[HSE06 hybrid DFT] intermetallic TiCu2Ir (Fm-3m): lowest ω_opt(Γ) (< 0 if imaginary) = 117.5 cm⁻¹
[DFT (PBEsol)] InAlN2 (P3m1), +0.8% uniaxial strain along [1-100] (remark: without LO-TO splitting): highest phonon wavenumber at q = 0 (without LO–TO splitting) = 704 cm⁻¹
[HSE06 hybrid DFT] CaSnO3 (Cmcm) (remark: doubtful: it includes the strain energy of another functional's geometry): energy relative to the R-3 phase = 37.89 meV atom⁻¹
[DFT (PBEsol)] B20 NiSi, +1.2% uniaxial strain along [111] (remark: without LO-TO splitting): highest phonon wavenumber at q = 0 (without LO–TO splitting) = 382 cm⁻¹ [measured: NiSi (Pnma): highest zone-centre phonon 398 cm⁻¹ (film, Raman scattering at room temperature)]
[DFT (PBEsol)] ZnHfO3 (R-3): Voigt–Reuss–Hill shear modulus = 39.83 GPa, Young's modulus (Voigt–Reuss–Hill average) = 110.8 GPa, second-order elastic constant C11 = 298.6 GPa, second-order elastic constant C12 = 167.6 GPa, second-order elastic constant C13 = 101.2 GPa
[M06-SX] InNbO4 (I-4m2): calculated minimum vertical band gap = 4.428 eV
[HSE06 hybrid DFT] ordered Mg0.8Zn0.2S0.8Te0.2 (Imm2): V/N = 24.0 Å³ per atom
[HSE06 hybrid DFT] platinum boride (PtB) (P6_3/mmc): density of states within about 0.2 eV of the Fermi energy = 0.276 states/eV per atom, mean magnitude of the group velocity on the Fermi surface = 8.200 10⁵ m/s
[GW (G0W0@r2SCAN)] ZnSiO3 (Amm2), on the lattice of ZnGeO3: calculated VBM–CBM gap = 5.49 eV
[r2SCAN meta-GGA] MgCd2ZnSe4 (P-42m): electron effective mass = 0.14 m_e
[HSE06 hybrid DFT] potassium lithium bismuth antimonide (K2Li4BiSb) (Pmm2) (remark: without LO-TO splitting): highest phonon wavenumber at q = 0 (without LO–TO splitting) = 393 cm⁻¹
[PET-OMat-S (machine-learned potential)] ordered Ga0.8Al0.2P0.4As0.6 (R3m): K_0 = 66 GPa